First-principles data

According to PBE, a B_Si center in SiC (I-4m2) (12.5% B doping, +1% biaxial strain in the (001) plane) has an a of 3.133 angstrom, a unit-cell edge length c of 4.236 angstrom, an average distance from the dopant site to its 4 nearest neighbors of 1.788 angstrom and a relative change in mean atomic volume of -2.777 %. According to r2SCAN, Heusler LiPd2Ge (Fm-3m) has an a of 6.028 angstrom, a theoretical density of 8.868 g/cm3, a ⟨d_NN⟩ of 2.610 angstrom and a minimum distance between any two atoms of 2.610 angstrom. Experiment gives it a = 6.008 Å (Heusler L21, 300 K, powder XRD). At the PBE level, a Nb_Ti center in Hf2Ti2C3N (R-3m) (substituted fraction x = 1/8) shows an a of 3.184 angstrom, a unit-cell edge length c of 30.84 angstrom, an average distance from the dopant site to its 6 nearest neighbors of 2.236 angstrom and a relative change in mean atomic volume of 0.535 %. According to PBE, a Nb_Ta center (next to 6 Si, 2 Ta and 4 W) in Ta2WTiSi4 (Pmm2) (substituted fraction x = 1/8) has an a of 3.009 angstrom, a unit-cell parameter b of 7.992 angstrom, a unit-cell edge length c of 5.166 angstrom, an average distance from the dopant site to its 12 nearest neighbors of 2.813 angstrom and a relative change in mean atomic volume of 0.122 %. According to PBE, a two-dimensional crystal of WMoS4 has an a of 3.185 angstrom, a unit-cell parameter b of 5.518 angstrom, a ⟨d_NN⟩ of 2.414 angstrom, a thickness between the outermost atoms of 3.135 angstrom and an average distance from S to its 3 nearest neighbors of 2.416 angstrom. At the PBE level, vacancy-ordered double perovskite Cs2PbCl6 (Fm-3m) shows an a of 10.82 angstrom. When it is measured, a = 10.44 Å (K2PtCl6 type (J1_1)). At the PBE level, Sc5Al2N7 (R-3m) shows an a of 3.116 angstrom and a unit-cell edge length c of 53.09 angstrom. According to PBE, ScZnInO4 (Imma) has an a of 6.302 angstrom, a unit-cell parameter b of 6.331 angstrom and a unit-cell edge length c of 8.953 angstrom. At the r2SCAN level, SnSiGeO6 (P1) shows an a of 4.881 angstrom, a unit-cell parameter b of 5.184 angstrom and a unit-cell edge length c of 5.749 angstrom. According to r2SCAN, In6NP2As3 (P3m1) has an a of 4.145 angstrom and a unit-cell edge length c of 20.39 angstrom. At the PBE level, TaNb2HfC3 (R3m) shows an a of 3.170 angstrom, a unit-cell edge length c of 31.07 angstrom, a theoretical density of 10.71 g/cm3, a ⟨d_NN⟩ of 2.221 angstrom and a minimum distance between any two atoms of 2.172 angstrom. At the PBE level, Zn2Al5 (C2/m) shows an a of 9.628 angstrom, a unit-cell parameter b of 2.850 angstrom and a unit-cell edge length c of 8.356 angstrom. At the r2SCAN level, Ta3NbN4O4 (P1) shows an a of 3.862 angstrom, a unit-cell parameter b of 6.740 angstrom, a unit-cell edge length c of 6.815 angstrom, a theoretical density of 7.742 g/cm3, a ⟨d_NN⟩ of 1.944 angstrom and an average distance from Nb to its 6 nearest neighbors of 2.049 angstrom. According to PBEsol, Al2SbAs (P-4m2) has an a of 4.188 angstrom and a unit-cell edge length c of 5.931 angstrom. According to LDA, Ti3IrSi4 (Pm) has an a of 4.858 angstrom, a unit-cell parameter b of 3.737 angstrom and a unit-cell edge length c of 6.084 angstrom. According to PBE, a Li_Zn center (site 5 of 5) in HgZn5S5Te (P3m1) (substituted fraction x = 1/15) has an a of 3.934 angstrom, a unit-cell edge length c of 20.08 angstrom, an average distance from the dopant site to its 4 nearest neighbors of 2.427 angstrom and a relative change in mean atomic volume of -0.519 %. According to LDA, HgZnSeTe (R3m) has an a of 4.239 angstrom, a unit-cell edge length c of 21.14 angstrom, a theoretical density of 7.157 g/cm3, a ⟨d_NN⟩ of 2.560 angstrom and a minimum distance between any two atoms of 2.526 angstrom. At the PBEsol level, Mg3Ni3As4 (R3m) shows an a of 7.992 angstrom and a unit-cell edge length c of 9.792 angstrom. According to PBE, Zr8CN7 (P-1) has an a of 3.263 angstrom, a unit-cell parameter b of 5.648 angstrom and a unit-cell edge length c of 10.80 angstrom. According to PBEsol, a Br_Se center in OsSe2 (Pa-3) (substituted fraction x = 1/16) has an a of 5.955 angstrom, an average distance from the dopant site to its 4 nearest neighbors of 2.572 angstrom and a relative change in mean atomic volume of 0.579 %. At the PBE level, NiCu2 (C2/m) shows an a of 8.403 angstrom, a unit-cell parameter b of 2.540 angstrom, a unit-cell edge length c of 7.165 angstrom, a theoretical density of 8.907 g/cm3, a ⟨d_NN⟩ of 2.502 angstrom and a conventional-cell β of 115.1 deg. At the rev-vdW-DF2 level, Se substituting for Te (3-fold site) in SnSb2S2Te2 (R3m) (1 in 8) shows an a of 4.143 angstrom, a unit-cell edge length c of 39.25 angstrom, an average distance from the dopant site to its 3 nearest neighbors of 2.804 angstrom and a relative change in mean atomic volume of -0.871 %. At the PBE level, Ti substituting for Ta in TaCr2 (Fd-3m) (12.5% Ti) shows an a of 6.919 angstrom, an average distance from the dopant site to its 16 nearest neighbors of 2.890 angstrom and a relative change in mean atomic volume of -0.432 %. According to rVV10, GeBi2Te4 (R3m) (at a (0001) biaxial strain of -1.5%, indices referred to the ordered structure's axes) has an a of 4.357 angstrom and a unit-cell edge length c of 42.98 angstrom.